First-principles data

With DFT-r2SCAN, we obtain for 4H-SiC a mean atomic volume of 10.3 A^3/atom. When SiC (R3m) is measured, the volume is 10.36 Å³/atom (diffraction).
With DFT-r2SCAN, we obtain for B20 RuSi (uniaxial strain ε = -0.5% along [110]) a mean atomic volume of 13.0 A^3/atom.
Calculations on Ga3Al2N4P (space group R3m) with DFT-HSE06 yield a mean atomic volume of 12.5 A^3/atom.
With DFT (LDA), we obtain for NaAlSe2 (space group C2/c) (-1.6% biaxial strain in the (001) plane) (remark: doubtful: it relaxed to a cell whose proportions differ from the given one's by over 8%) a mean atomic volume of 22.5 A^3/atom.
Calculations on SrCuAgGeS₃Se (space group P1, #1) with DFT-PBEsol yield a mean atomic volume of 21.2 A^3/atom.
Calculations on TiO (space group P-62m, #189) (+1.5% biaxial strain parallel to (0001)) with DFT-HSE06 yield a mean atomic volume of 10.3 A^3/atom. Measurements on unstrained TiO (Fm-3m) find a volume of 9.89 Å³/atom (diffraction).
Calculations on SrCaSF₂ (space group I4mm, #107) (1/1 superlattice) with DFT-r2SCAN yield a mean atomic volume of 18.0 A^3/atom.
Calculations on AgPt₂Cu (space group Pmmm, #47) with DFT-r2SCAN yield a mean atomic volume of 14.9 A^3/atom.
With rev-vdW-DF2, we obtain for SrPtSi₃ (space group I4mm, #107) (at a pressure of 5 GPa) a mean atomic volume of 17.9 A^3/atom.
Calculations on Te₃SeO₈ (space group C2, #5) with DFT-PBEsol yield a mean atomic volume of 14.4 A^3/atom. Experimentally, Te3SeO8 (P-1) has a volume of 14.64 Å³/atom (diffraction).
With PET-OMat-S (machine-learned potential), we obtain for GeSi₂ (space group P-3m1, #164) (at a pressure of 1 GPa) a mean atomic volume of 21.1 A^3/atom.
With OFR2, we obtain for alpha′-Ag3In (space group Pm-3m) a mean atomic volume of 17.9 A^3/atom. In the lab, Ag3In (Pm-3m) shows a volume of 17.79 Å³/atom (diffraction).
Calculations on CuSn₂GaO₄ (space group C2/m, #12) (uniaxial strain ε = +1% along [001]) with DFT-HSE06 yield a mean atomic volume of 14.5 A^3/atom.
Calculations on Cd2MgS2Te (space group I-4m2) with r2SCAN+rVV10 yield a mean atomic volume of 27.0 A^3/atom.
With DFT (LDA), we obtain for GeSi₄ (space group I-4m2, #119) a mean atomic volume of 20.3 A^3/atom.
With DFT-r2SCAN, we obtain for In₂Al₃N₅ (space group R3m, #160) (+2% biaxial strain parallel to (0001)) a mean atomic volume of 12.8 A^3/atom.